Calculated properties

Crystal	Space group	System	Theory	Result	expt.
Ca<sub>3</sub>GeS	Imma	-	DFT-r2SCAN	theoretical band gap 0.91 eV	-
trigonal Se	P3221	-1% biaxial strain in the (0001) plane	HSE06@PBE	theoretical smallest direct gap 0.948 eV	unstrained Se (P3221): smallest direct gap = 1.95 eV (at an unstated temperature)